First-principles data

Formula	Symmetry	Case	Functional	Remark	Result	experimental value
Sc2IrPt	P4/mmm	(110) surface, 9.1 Å film	GGA-PBEsol	doubtful	electronic density of states near the Fermi level (within about 0.2 eV) 0.613 states/eV per atom	-
ScNi2B2C	I4/mmm	(100) surface, 10.0 Å film	r²SCAN+rVV10	-	electronic density of states near the Fermi level (within about 0.2 eV) 0.475 states/eV per atom	-
tetragonal Pt$_{2}$CoW(100) surface	I4/mmm	d$_{slab}$ = 5.7 Å	r²SCAN+rVV10	doubtful	electronic density of states near the Fermi level (within about 0.2 eV) 0.527 states/eV per atom; spin polarisation near the Fermi level -15.28 %	-
Fe$_{2}$LaSi	-	thin film exposing the (11$\bar{2}$0) face, around 8 Å in thickness, indices relative to the ordered structure's axes, outermost Fe exchanged for Os	HSE12s	-	electronic density of states near the Fermi level (within about 0.2 eV) 0.501 states/eV per atom; spin polarisation near the Fermi level -11.14 %; maximum local spin moment 2.954 μ_B	-
Ti3InN	C2/m	(010) surface, 8.3 Å film	r2SCAN meta-GGA	-	electronic density of states near the Fermi level (within about 0.2 eV) 0.881 states/eV per atom	-
PtTi	-	thin film exposing the (110) face, ≈8-Å-thick layer	HISS	-	electronic density of states near the Fermi level (within about 0.2 eV) 0.395 states/eV per atom	-
tetragonal CuRhTi$_{6}$(100) surface	I4/mmm	d$_{slab}$ = 8.5 Å	HSE06 hybrid DFT	-	electronic density of states near the Fermi level (within about 0.2 eV) 0.783 states/eV per atom	-
tetragonal ZnRh$_{5}$Mo$_{4}$(110) surface	P4/mmm	d$_{slab}$ = 7.7 Å	GGA-PBEsol	-	electronic density of states near the Fermi level (within about 0.2 eV) 1.044 states/eV per atom	-
rhombohedral Pd$_{3}$Fe	R$\bar{3}$m	-	r2SCAN meta-GGA	-	electronic density of states near the Fermi level (within about 0.2 eV) 0.745 states/eV per atom; Fermi-surface average of v$_{F}$ 4.318 10⁵ m/s; spin polarisation near the Fermi level -52.20 %; maximum local spin moment 3.330 μ_B	Pd3Fe (ordered AuCu3 type, Pm-3m): ordered moment = 2.73 μB (for Fe)
Sc2NiGa	-	(110) film, about 9 Å thick (on the ordered crystal's own axes), with Pd for the outermost Ni	r2SCAN meta-GGA	-	electronic density of states near the Fermi level (within about 0.2 eV) 0.704 states/eV per atom	-
Al$_{2}$Ba$_{3}$GeSi	-	thin film exposing the (100) face, approximately 11 Å thick, indexed in the unit cell of the ordered structure	r2SCAN meta-GGA	-	electronic density of states near the Fermi level (within about 0.2 eV) 0.827 states/eV per atom	-
Zr$_{4}$Mg$_{5}$	-	thin film exposing the (101) face, ~8 Å slab cut parallel to {103} of the tetragonal parent structure, with In occupying the outermost Mg sites	GGA-PBEsol	-	electronic density of states near the Fermi level (within about 0.2 eV) 0.857 states/eV per atom	-
In8Al	-	(100) film, about 10 Å thick, with Cd for the outermost In	WC	-	electronic density of states near the Fermi level (within about 0.2 eV) 0.382 states/eV per atom	-
cubic AlPtFeHf(110) surface	F$\bar{4}$3m	d$_{slab}$ = 6.6 Å	r2SCAN meta-GGA	doubtful	electronic density of states near the Fermi level (within about 0.2 eV) 0.588 states/eV per atom	-
tetragonal InMg$_{2}$SrGe(100) surface	I4mm	d$_{slab}$ = 6.8 Å	MVS	-	electronic density of states near the Fermi level (within about 0.2 eV) 0.394 states/eV per atom	-
orthorhombic RhTaSi(100) surface	Pnma	d$_{slab}$ = 9.5 Å	r2SCAN meta-GGA	-	electronic density of states near the Fermi level (within about 0.2 eV) 0.355 states/eV per atom	-
Hf2S	P63/mmc	(10-11) surface, 8.4 Å film	GGA-PBEsol	-	electronic density of states near the Fermi level (within about 0.2 eV) 0.816 states/eV per atom	-
rhombohedral Ag$_{2}$Pt$_{3}$(0001) surface	R$\bar{3}$m	d$_{slab}$ = 11.7 Å	r2SCAN meta-GGA	-	electronic density of states near the Fermi level (within about 0.2 eV) 0.433 states/eV per atom	-
trigonal NiPd$_{2}$Sb$_{6}$(10$\bar{1}$0) surface	P$\bar{3}$1m	d$_{slab}$ = 22.9 Å	GGA-PBEsol	-	electronic density of states near the Fermi level (within about 0.2 eV) 0.499 states/eV per atom	-
orthorhombic Ni$_{2}$W(110) surface	Immm	d$_{slab}$ = 10.6 Å	WC	-	electronic density of states near the Fermi level (within about 0.2 eV) 0.729 states/eV per atom	-
monoclinic Cu$_{5}$Ru(100) surface	C2/m	d$_{slab}$ = 7.7 Å	r²SCAN+SOC	-	electronic density of states near the Fermi level (within about 0.2 eV) 0.530 states/eV per atom	-
orthorhombic copper germanium selenide(010) surface	-	d$_{slab}$ = 17.5 Å	r2SCAN meta-GGA	-	electronic density of states near the Fermi level (within about 0.2 eV) 0.111 states/eV per atom	-
trigonal BiSnIn$_{2}$Au	P3m1	-	HSE06 hybrid DFT	-	electronic density of states near the Fermi level (within about 0.2 eV) 0.415 states/eV per atom	-
hexagonal CuNiSr$_{2}$	P6$_{3}$/mmc	-	GGA-PBEsol	-	electronic density of states near the Fermi level (within about 0.2 eV) 0.753 states/eV per atom; G$_{H}$ 11.03 GPa; Hill-averaged Young's modulus 29.04 GPa; stiffness matrix element C11 63.43 GPa; stiffness matrix element C12 26.04 GPa; stiffness matrix element C13 10.93 GPa	-
rhombohedral Ga$_{4}$CuIr$_{2}$Sr(11$\bar{2}$0) surface	R$\bar{3}$m	d$_{slab}$ = 6.3 Å	r2SCAN meta-GGA	-	electronic density of states near the Fermi level (within about 0.2 eV) 0.521 states/eV per atom	-
tetragonal Al$_{4}$Ni(110) surface	I4/mmm	d$_{slab}$ = 7.8 Å	r2SCAN meta-GGA	doubtful	electronic density of states near the Fermi level (within about 0.2 eV) 0.524 states/eV per atom	-
tetragonal NbTiSb	I4mm	-	r2SCAN meta-GGA	-	electronic density of states near the Fermi level (within about 0.2 eV) 0.556 states/eV per atom; Fermi-surface average of v$_{F}$ 3.910 10⁵ m/s	-
monoclinic Ag$_{4}$Pt$_{7}$(001) surface	C2/m	d$_{slab}$ = 13.4 Å	GGA-PBEsol	-	electronic density of states near the Fermi level (within about 0.2 eV) 0.869 states/eV per atom	-
tetragonal RuMn$_{4}$Nb$_{5}$	P4/mmm	-	r2SCAN meta-GGA	-	electronic density of states near the Fermi level (within about 0.2 eV) 0.409 states/eV per atom; G$_{H}$ 98.28 GPa; Hill-averaged Young's modulus 258.8 GPa; stiffness matrix element C11 431.4 GPa; stiffness matrix element C12 135.9 GPa; stiffness matrix element C13 138.1 GPa	-
Ta3VW2	P4/mmm	-	r2SCAN meta-GGA	-	electronic density of states near the Fermi level (within about 0.2 eV) 1.005 states/eV per atom	-
orthorhombic InLa$_{3}$Ge(110) surface	Fmmm	d$_{slab}$ = 11.6 Å	r²SCAN+D3(BJ)-ATM	-	electronic density of states near the Fermi level (within about 0.2 eV) 0.888 states/eV per atom	-
monoclinic Mo$_{4}$W$_{2}$Ta	Cm	-	HSE12s	-	electronic density of states near the Fermi level (within about 0.2 eV) 0.365 states/eV per atom	-